Holes in HoH3 (P-3c1) was studied in r2SCAN+SOC (remark: The undoped crystal's own electrons and holes change the coefficient by 10 μV/K or more up to 10¹⁹ per cm³ at 300 K, up to 10¹⁹ at 600 K and up to 10²⁰ at 900 K, and the second set's often at heavier doping and lower temperature too. Those values hang on the gap, and on giving electrons and holes the same relaxation time. r2SCAN usually makes a gap too narrow. In the DFT code and without spin-orbit coupling, HSE06 gives these bands a gap of 0.18 eV), where its Seebeck coefficient (1e+18 cm⁻³ doping, 900 K) equals 14 μV K⁻¹, its Seebeck coefficient (1e+19 cm⁻³ doping, 900 K) equals 29 μV K⁻¹ and its Seebeck coefficient (1e+20 cm⁻³ doping, 900 K) equals 98 μV K⁻¹.
Within r²SCAN, Cu₂LaSi₂ (No. 139) is found to have a mean La on-site force constant of 135 N/m, a mean Cu on-site force constant of 83 N/m and a mean Si on-site force constant of 141 N/m.
CrS₆F₂ (No. 12) was studied in r2SCAN+rVV10 and HSE06 (remark: has imaginary modes), where its optical dielectric constant equals 4.30, its optical refractive index equals 2.07, its birefringence magnitude equals 0.301, its reflectance in the transparent region below the gap equals 0.122, its electronic part of the polarisability (αel) equals 20.8 Å³ per formula unit and its highest longitudinal-optic (LO) polar mode frequency equals 464 cm^-1.
Within r²SCAN, Ga (Cmcm) (remark: without LO-TO splitting) is found to have a highest Γ-point phonon frequency of 190 cm^-1. In the lab, Ga (Cmce) shows a highest zone-centre phonon of 246 cm⁻¹ (Raman scattering).
MnMgN₂ (No. 166) (300 K) was studied in r²SCAN, where its a-axis lattice thermal conductivity equals 38 W m-1 K-1, its κph ∥ b equals 38 W m-1 K-1 and its κL along c equals 24 W m-1 K-1.
In₂CdSe₄ (No. 121) (600 K) was studied in r2SCAN+rVV10, where its a-axis lattice thermal conductivity equals 2.2 W m-1 K-1, its κph ∥ b equals 2.2 W m-1 K-1 and its κL along c equals 1.5 W m-1 K-1.
Cr₂MnCoO₆ (No. 146) was studied in r2SCAN+U and HSE06, where its max. thickness-shear k² equals 0.7 %, its maximum e31,f of a clamped film equals 0.43 C m⁻² and its highest figure of merit for piezoelectric energy harvesting equals 1.8 GPa.
Within r²SCAN, Y2ZnS4 (Pnma) (at 600 K) is found to have an a-axis lattice thermal conductivity of 1.8 W m-1 K-1, a κph ∥ b of 2.5 W m-1 K-1 and a κL along c of 2.4 W m-1 K-1.
L12 RhMn₃ (No. 221) was studied in r²SCAN (remark: without LO-TO splitting), where its highest Γ-point phonon frequency equals 267 cm^-1.
Within r2SCAN+rVV10 and r2SCAN, Au₂BaGeSeS₃ (No. 1) (remark: signs depend on the cell's orientation) is found to have a piezoelectric tensor component e21 of -0.06 C m⁻², a piezoelectric tensor component e22 of 0.08 C m⁻², a piezoelectric tensor component e23 of 0.02 C m⁻², a piezoelectric tensor component e24 of 0.02 C m⁻², a piezoelectric tensor component e25 of -0.09 C m⁻² and a piezoelectric tensor component e26 of 0.10 C m⁻².
BaSrSiS4 (P21/m) was studied in r2SCAN+rVV10, where its energy above the ground-state hull equals 0.0 meV per atom, its E_coh equals 4.93 eV/atom and its crystal density equals 3.55 g/cc.
stannite SnCoCu₂S₄ (600 K) was studied in r²SCAN, where its a-axis lattice thermal conductivity of a single 100 nm grain equals 2.6 W m-1 K-1, its intragranular κ_lat along the b axis (grain size 100 nm) equals 2.6 W m-1 K-1 and its single-grain lattice thermal conductivity κl (c axis, 100 nm grain) equals 2.3 W m-1 K-1.